According to r2SCAN, CaGaF5 [P212121] has a Ga–F nearest-neighbor distance of 1.82 Å and a Ca–F nearest-neighbor distance of 2.18 Å.
According to r2SCAN, Ca2RhPd3Ga4 intermetallic [P-4m2] has a Ca 3d partial density of states at the Fermi level per eV per Ca atom of 0.31, a Rh 4d partial density of states at the Fermi level per eV per Rh atom of 0.29, a Pd 4d partial density of states at the Fermi level per eV per Pd atom of 0.17, a Ga 4s partial density of states at the Fermi level per eV per Ga atom of 0.058 and a Ga 4p partial density of states at the Fermi level per eV per Ga atom of 0.46.
According to r2SCAN+rVV10, the thallium lanthanum chloride TlLaCl4 [Pnma] has a ΔHf of -2.34 eV per atom.
At the r2SCAN+U level, spinel Fe2CoO4 [Fd-3m] shows a C11 of 247 GPa, a C12 of 151 GPa and a C44 of 93.7 GPa.
At the r2SCAN level, TaVCo intermetallic [Amm2] shows a Ta 5d electron count per atom (filled states) of 4.1, a centroid of the occupied Ta 5d PDOS (EF = 0) of -2.22 eV, a V 3d electron count per atom (filled states) of 4.0, a centroid of the occupied V 3d PDOS (EF = 0) of -1.88 eV, a Co 3d electron count per atom (filled states) of 7.8 and a centroid of the occupied Co 3d PDOS (EF = 0) of -2.59 eV.
According to r2SCAN, PtCu5Al2 intermetallic [Pbam] has a Pt 5d electron count per atom (filled states) of 9.1, a centroid of the occupied Pt 5d PDOS (EF = 0) of -4.17 eV, a Cu 3d electron count per atom (filled states) of 9.7, a centroid of the occupied Cu 3d PDOS (EF = 0) of -3.45 eV, an Al 3p electron count per atom (filled states) of 2.6 and a centroid of the occupied Al 3p PDOS (EF = 0) of -4.42 eV.
According to r2SCAN, Zr2Au2Ga3 intermetallic [Cmcm] has a ⟨ε2^inter⟩ (800–2500 nm) of 38.
According to r2SCAN, Nb5GaSb2 [I4/mcm] has an average Bader volume of Nb of 16.5 Å3, an average Bader volume of Ga of 16.9 Å3 and an average Bader volume of Sb of 23.4 Å3.
At the r2SCAN level, ZrCrAl6 [P4/mmm] shows a shear modulus of elasticity of 89.7 GPa, a modulus of elasticity of 210 GPa, a Poisson ratio (ν) of 0.17, a crystal density of 3.94 g/cm³, a bulk modulus of 105 GPa and an elastic anisotropy (universal index) of 0.28.
At the r2SCAN+rVV10 level, C7H14INaO6 [C222_1] shows a bulk modulus B0 of 13 GPa.
According to r2SCAN shifted to the HSE06 gap, FrBe2(BO3)F2 [R32] has an ordinary refractive index at 589 nm of 1.55 and a nc(589 nm) of 1.51.
At the r2SCAN level, W8Mn intermetallic [I4/mmm] shows a W 5d electron count per atom (filled states) of 4.9, a centroid of the occupied W 5d PDOS (EF = 0) of -3.03 eV, a Mn 3d electron count per atom (filled states) of 5.6 and a centroid of the occupied Mn 3d PDOS (EF = 0) of -2.47 eV.
At the r2SCAN shifted to the HSE06 gap level, the cesium manganese hydride Cs3MnH5 [I4/mcm] shows a refractive index n (λ → ∞) of 1.73, an ε_inf of 2.98, a refractive index at 589 nm of 1.78, a long-wavelength birefringence of 0.016, an optical birefringence at 589 nm of 0.018 and a constringence of 19.
At the r2SCAN+rVV10 level, TlYSe2 [R-3m] shows an energy spacing of the two uppermost valence bands of 1.03 eV.
According to r2SCAN shifted to the HSE06 gap, Ag3PO4 [Pmn21] has a calculated onset–gap separation (E_onset − E_gap) of 0.69 eV, a direct optical absorption onset E_onset at 10 μm⁻¹ of 4.28 eV, a direct absorption coefficient at 589 nm of 0.083 per μm and an ideal PCE at 0.5 μm absorber thickness (direct transitions only) of 10.5 %.
At the r2SCAN+rVV10 level, Ta3SeI7 [P6_3mc] shows an energy above the convex hull of 0.0 meV atom⁻¹, a cohesive energy of 4.07 eV per atom, a crystal density of 7.37 g/cm³ and a formation energy per atom including spin-orbit coupling of -0.607 eV per atom.
At the HSE06 level, the actinium vanadium nitride Ac3VN5 [I4/mcm] shows a calculated energy gap for one spin direction of 2.42 eV.
According to r2SCAN, CaPd6Ga4 intermetallic [P-6m2] has an average Bader volume of Ca of 13.6 Å3, an average Bader volume of Pd of 18.6 Å3 and an average Bader volume of Ga of 13.5 Å3.
According to r2SCAN, YNi4Ga intermetallic [Cmmm] has a Ni–Ga nearest-neighbor distance of 2.44 Å, a dNN(Ni–Ni) of 2.44 Å and an Y–Ni nearest-neighbor distance of 2.77 Å.
At the r2SCAN+U level, the iron indium tin oxide Fe2InSnO6 [P1] shows an E_VBM − E_VBM(opposite spin) of 1.02 eV and a width of the fully spin-polarized energy window above the CBM of 0.06 eV.
At the r2SCAN+rVV10 level, C30H20Cu4N2O16 [P-1] shows a C45 of -6.9 GPa, a C46 of -1.3 GPa and a C56 of 1.1 GPa.
According to r2SCAN, Hf8Co2Pt intermetallic [C2/m] has a ρλ figure of merit along the worst transport axis of 41.2 ×10⁻¹⁶ Ω m².
At the r2SCAN level, the titanium vanadium silicide Ti3V2Si3 [P6_3/mcm] shows an intraband plasma frequency of 1.72 eV, a √⟨v_F²⟩ of 2.01 ×10⁵ m/s, a product of electrical resistivity ρ and carrier mean free path λ of 36.8 ×10⁻¹⁶ Ω m², a plasma frequency along the direction where it is lowest of 1.43 eV, a largest principal plasma frequency of 2.20 eV and a product of bulk resistivity and mean free path (ρ0λ) along the optimal axis of 23.9 ×10⁻¹⁶ Ω m².
According to r2SCAN, Th2Ge [I4/mcm] has a ρλ figure of merit along the worst transport axis of 21.2 ×10⁻¹⁶ Ω m².
At the r2SCAN+rVV10 level, Ca12P5N2 [C2/m] shows an intraband plasma frequency of 1.03 eV, a √⟨v_F²⟩ of 1.95 ×10⁵ m/s, a product of electrical resistivity ρ and carrier mean free path λ of 101 ×10⁻¹⁶ Ω m², a plasma frequency along the direction where it is lowest of 0.79 eV, a largest principal plasma frequency of 1.23 eV and a product of bulk resistivity and mean free path (ρ0λ) along the optimal axis of 70.7 ×10⁻¹⁶ Ω m².
At the r2SCAN level, the chromium boride Cr2B [Pnma] shows a principal EFG component Vzz at the B site of -0.47 ×10²¹ V/m², an EFG asymmetry parameter η at the B site of 0.50, a B NQCC (absolute value) of 0.462 MHz and a frequency of the uppermost B NQR line of 0.241 MHz.
At the r2SCAN+U shifted to the HSE06 gap level, HgV4Cl8 [C2/m] shows a direct optical absorption onset E_onset at 1 μm⁻¹ of 3.37 eV, a calculated onset–gap separation (E_onset − E_gap) of 0.16 eV, a direct optical absorption onset E_onset at 10 μm⁻¹ of 4.18 eV, a direct absorption coefficient at 589 nm of 0.00 per μm and an ideal PCE at 0.5 μm absorber thickness (direct transitions only) of 1.7 %.
According to HSE06, Ba2CaB6O12 [R-3] has a calculated min. direct gap of 7.17 eV and a calculated band gap in the presence of spin-orbit coupling of 6.83 eV. Measurements on Ba2CaB6O12 (R-3) find an optical gap of 6.97 eV (single crystal, UV transmission cutoff).
At the r2SCAN shifted to the HSE06 gap+SOC level, the lithium barium bismuth sulfide LiBaBiS3 [Pnma] shows a real part of the refractive index for E ∥ a at 589 nm of 3.50, a refractive index along the b axis at 589 nm of 3.36 and a nc(589 nm) of 3.05.
According to r2SCAN, the calcium lanthanum copper oxide CaLaCu2O5 [P4/mmm] has a La 5d electron count per atom (filled states) of 1.1, a centroid of the occupied La 5d PDOS (EF = 0) of -3.34 eV, a La 4f electron count per atom (filled states) of 0.2, a centroid of the occupied La 4f PDOS (EF = 0) of -2.41 eV, a Cu 3d electron count per atom (filled states) of 9.1 and a centroid of the occupied Cu 3d PDOS (EF = 0) of -3.29 eV.
At the r2SCAN level, Mg6CuIn2 intermetallic [P-62m] shows an intraband plasma frequency of 5.61 eV, a √⟨v_F²⟩ of 8.33 ×10⁵ m/s, a product of electrical resistivity ρ and carrier mean free path λ of 13.9 ×10⁻¹⁶ Ω m², a plasma frequency along the direction where it is lowest of 5.07 eV, a largest principal plasma frequency of 6.55 eV and a product of bulk resistivity and mean free path (ρ0λ) along the optimal axis of 11.2 ×10⁻¹⁶ Ω m².
According to r2SCAN, the rhodium platinum antimonide Rh2Pt8Sb [C2/m] has a magnetic moment per atom of 0.30 μ_B/atom.